DFT results

AM05 gives Cu2AgSn (Fm-3m) a theoretical E_gap of 0.0 eV.
Experimentally, Rb2Te (phase not stated) at ambient pressure has a band gap of 3.3 eV. HSE06 gives Rb₂Te (P6₃/mmc) (under 3 GPa pressure) a theoretical E_gap of 2.9 eV.
r2SCAN+SOC predicts that HfSF₂ (P4/mmm) has a theoretical E_gap of 1.8 eV.
PBE predicts that ZnSnPAs (Pmm2) (uniaxial [010] strain of +1%, laterally clamped) has a theoretical E_gap of 0.0 eV.
PBE gives TiBrCl (Imma) a theoretical E_gap of 0.9 eV.
HSE06@PBE predicts that Cd₂HgZnS₄ (P3m1) ((0001) biaxial strain, ε∥ = +1.6%, ε⊥ = 0) has a theoretical E_gap of 1.5 eV.
RPBE predicts that LaTiO₂S (P4/mmm) has a theoretical E_gap of 0.0 eV.
In the lab, Ta2O5 (phase not stated) shows a band gap of 3.9 eV. PBEsol gives Ta2O5 (I4/mmm) a theoretical E_gap of 1.6 eV.
HSEsol predicts that a 2D slab of As₄Se₄BrClI₂ (+2.25% uniaxial strain along the shortest lattice vector, other dimensions fixed) (remark: doubtful: the k-points may have missed a band edge, or a crossing of bands) has a theoretical E_gap of 1.8 eV.
PBE predicts that MgCdSn₂O₄ (Amm2) (remark: doubtful: the gap is so narrow that the bands may be crossed or inverted) has a theoretical E_gap of 0.1 eV.
PBEsol gives HfCoNiSi₂ (I-4m2) (uniaxial strain ∥ [110]: -1%) a theoretical E_gap of 0.0 eV.
rev-vdW-DF2 gives WMoO₆ (Pmn2₁) ((010)-plane biaxial strain: +2%) a theoretical E_gap of 1.5 eV.
GLLB-SC predicts that petedunnite (CaZnSi2O6) (C2/c) (+1.5% shear strain between [100] and [010]) has a theoretical E_gap of 7.4 eV.
revPBE gives Fe₄N (Pm-3m) (uniaxial [001] strain of +1%, laterally clamped) a theoretical E_gap of 0.0 eV.
HSE06@PBE predicts that HgCd₃S₂Se₂ (P3m1) has a theoretical E_gap of 1.1 eV.
r2SCAN gives W2S3Se (Cm) a theoretical E_gap of 1.0 eV.
vdW-DF2 gives TiPBr (P-6m2) (+1.5% biaxial strain in the (0001) plane) (remark: doubtful: so small a gap may close between the k-points) a theoretical E_gap of 0.1 eV.
r2SCAN gives GeSiN₂O (P2₁) ((010)-plane biaxial strain: +1.5%) a theoretical E_gap of 4.2 eV.
r2SCAN gives InGaAl₂N₄ (P3m1) ((0001) biaxial strain, ε∥ = +2%, ε⊥ = 0) a theoretical E_gap of 1.5 eV.
optB88-vdW gives Sc₂TaNbO₈ (P2) (under +6.75% shear between [010] and [100]) a theoretical E_gap of 3.7 eV.
Measurements on Li3VO4 (Pmn21) find an optical gap of 3.87 eV (single crystal, UV-visible transmission edge). r2SCAN gives γ-Li₃VO₄ a theoretical E_gap of 4.3 eV.
LAK gives MgCoO₂ (R3m) (remark: not the ground state) a theoretical E_gap of 0.8 eV.
HSE06@PBE gives HfPbSi₂N₄O₂ (P1) a theoretical E_gap of 2.6 eV.
Experimentally, Si0.5Ge0.5 (alloy, amorphous) has an optical gap of 1.45 eV (film, hydrogenated a-Si,Ge:H, about 50 at.% Ge, glow discharge, Tauc plot). r2SCAN predicts that SiGe (Imm2) (uniaxial strain ∥ [100]: -0.8%) has a theoretical E_gap of 0.6 eV.
HSE03 predicts that a sheet of BiGaTe3 has a theoretical E_gap of 0.4 eV.
LDA gives γ-ZrH (under 3 GPa pressure) a theoretical E_gap of 0.0 eV.
In the lab, unstrained Si3N4 (cubic spinel, Fd-3m) shows a band gap of 4.8 eV (powder, soft X-ray absorption and emission spectroscopy). HSE06@PBE gives γ-Si₃N₄ (Fd-3m) (under +3.6% shear between [001] and [110]) a theoretical E_gap of 4.2 eV.
r2SCAN gives rhombohedral KNbO3 (R3m) a theoretical E_gap of 2.6 eV.
LDA gives OsRh₃B₈ (Amm2) ((001)-plane biaxial strain: -1.6%) a theoretical E_gap of 0.0 eV.
PBE0@PBE predicts that MgPbZnS₃ (Imm2) (under 2 GPa pressure) has a theoretical E_gap of 1.8 eV.
When AgGaSSe (alloy, I-42d) is measured, the band gap is 2.33 eV (nanostructure, UV-vis absorption edge extrapolation). HSE06 predicts that AgGaSSe (P3m1) has a theoretical E_gap of 0.0 eV.
PBE0 predicts that Al₄PSbAs₂ (I-4) ((001) biaxial strain, ε∥ = +2.4%, ε⊥ = 0) has a theoretical E_gap of 2.4 eV.